First-principles data

intermetallic Mo₂IrRh₅ [Amm2, #38]; SOGGA; N(E) within ~0.4 eV of E_F 0.775 states/eV per atom
(0 1 0) anticotunnite Li₂S surface, 7.5 Å thin film; r²SCAN; IP 4.94 eV
strontium iron boride SrFeB [P4/nmm, #129], (1 0 0) surface plane, 7.4 Å thin film; HSE06; magnetic moment 0.77 Bohr magnetons per atom
indium gallium arsenide In₂GaAs₃ [Pm, #6], As-site C (site 3 of 6), 1 of 12 replaced; r²SCAN; substitutional energy 3.20 eV
Ti3Co2Pd2As4 [Pm], neutral Co vacancy (11-fold site), 33-atom cell, from the pure elements; HSE06 (remark: doubtful: it includes the strain energy of another functional's geometry); ΔE_f 0.17 eV
B1 C4 Cu1 N4 [P4̄3m, #215], Cu-site Ru, 1 of 4 replaced; HSE06; calculated largest E_g near the Fermi energy 2.983 eV; calculated electronic gap between occupied and empty levels 2.983 eV; net spin magnetization integrated over the cell 3 μB; maximum local spin moment 1.969 μB
A-site-ordered perovskite NaCu₃V₄O₁₂; r²SCAN; unit-cell edge length a 7.208 Å [experiment: a = 7.253 Å (polycrystal)]
(1 1 0) intermetallic RhNi₄ surface [I4/mmm, #139], 5.4 Å thin film; MACE-MPA-0 (machine-learned potential); surface energy per unit area 2.30 J m-2
γ-MoC; r²SCAN; average volume per atom 10.3 Å^3/atom
hafnium selenide HfSe₅ [Cmcm, #63]; rVV10; formation energy per atom -0.61 eV atom⁻¹
intermetallic La₅Zn₂Sn [I4/mcm, #140]; HSE06; N(E) within ~0.4 eV of E_F 0.898 states/eV per atom
(1 0 0) intermetallic NiIn₃ surface [P4₂/mnm, #136], 13.5 Å thin film; HSE06 (remark: doubtful: it includes the strain energy of another functional's geometry); surface energy per unit area 0.74 J m-2